{"compound": "CuCr2Se4", "space_group": "Fd-3m", "method": "PBE", "volume per atom [A^3/atom]": 20.1, "observed": "volume 19.72 Å³/atom (293 K, diffraction)"}
{"compound": "NaEuZn2", "space_group": "P4/mmm", "system": "at a pressure of 1.5 GPa", "method": "PBE", "volume per atom [A^3/atom]": 23.5}
{"compound": "SnPtS2Se2", "space_group": "Imm2", "method": "PBE", "volume per atom [A^3/atom]": 24.7}
{"compound": "antifluorite Li2Te", "space_group": "Fm-3m", "system": "-3% uniaxial strain along [001]", "method": "PBEsol", "volume per atom [A^3/atom]": 22.0, "observed": "unstrained Li2Te (Fm-3m): volume 22.93 Å³/atom (diffraction)"}
{"compound": "TiVO4", "space_group": "Cmmm", "system": "(100) in-plane biaxial strain of -1.6%", "method": "PBEsol", "volume per atom [A^3/atom]": 9.8}
{"compound": "InGa5Al2As8", "space_group": "Cm", "method": "PBE", "volume per atom [A^3/atom]": 24.4}
{"compound": "MoO3", "space_group": "Cmcm", "method": "rev-vdW-DF2", "volume per atom [A^3/atom]": 12.7, "observed": "MoO3 (Pnma): volume 12.68 Å³/atom (293 K, diffraction)"}
{"compound": "In3AlO6", "space_group": "R32", "method": "PBEsol", "volume per atom [A^3/atom]": 11.6}
{"compound": "MnBr2", "space_group": "C2/m", "system": "(001) in-plane biaxial strain of +1.6%", "method": "r2SCAN+rVV10", "volume per atom [A^3/atom]": 27.1}
{"compound": "BaAu4P2", "space_group": "R-3m", "method": "PBE", "volume per atom [A^3/atom]": 21.5}
{"compound": "LiBiHf2O6", "space_group": "C2/m", "system": "(001) in-plane biaxial strain of +0.8%", "method": "PBE", "volume per atom [A^3/atom]": 15.6}
{"compound": "SnSiO4", "space_group": "Cmmm", "method": "PBEsol", "volume per atom [A^3/atom]": 10.0}
{"compound": "Hg4TeSe3", "space_group": "P-43m", "system": "(001) in-plane biaxial strain of +1%", "method": "Stillinger-Weber (force field)", "volume per atom [A^3/atom]": 29.7}
{"compound": "FeCo2Ni3", "space_group": "P2/m", "system": "(001) in-plane biaxial strain of +0.5%", "method": "LDA", "volume per atom [A^3/atom]": 10.2}
{"compound": "HgS", "space_group": "P3121", "system": "at a pressure of 2 GPa", "method": "LDA", "volume per atom [A^3/atom]": 19.5, "observed": "HgS (P3221) at ambient pressure: volume 23.55 Å³/atom (diffraction)"}
{"compound": "Fe2PdMn", "space_group": "P3m1", "system": "(0001) in-plane biaxial strain of +1%", "method": "PBEsol", "remark": "not the ground state; doubtful", "volume per atom [A^3/atom]": 11.7}
{"compound": "Ir2Al9", "space_group": "P21/c", "method": "PBE", "volume per atom [A^3/atom]": 16.4, "observed": "volume 16.23 Å³/atom (diffraction)"}
{"compound": "SnSi4Ge5", "space_group": "Imm2", "method": "SevenNet-0 (machine-learned potential)", "volume per atom [A^3/atom]": 23.2}
{"compound": "AlB5P6", "space_group": "Amm2", "method": "PET-OMat-S+D3(BJ) (machine-learned potential)", "volume per atom [A^3/atom]": 16.8}
{"compound": "B2 ZnGd", "method": "LDA", "volume per atom [A^3/atom]": 21.3, "observed": "volume 23.68 Å³/atom (diffraction)"}
{"compound": "Cd2HfGeO6", "space_group": "R3", "system": "at a pressure of 4 GPa", "method": "PBEsol", "volume per atom [A^3/atom]": 11.2}
{"compound": "Fe6Co5Ni", "space_group": "Cmmm", "method": "r²SCAN", "volume per atom [A^3/atom]": 11.4}
{"compound": "Mn15Co", "space_group": "Pm-3m", "method": "PET-OMat-S (machine-learned potential)", "volume per atom [A^3/atom]": 11.4}
{"compound": "YNbO4", "space_group": "P-4m2", "system": "at 1.5 GPa", "method": "MACE-MPA-0 (machine-learned potential)", "volume per atom [A^3/atom]": 11.7, "observed": "YNbO4 (C2/c) at ambient pressure: volume 12.22 Å³/atom (diffraction)"}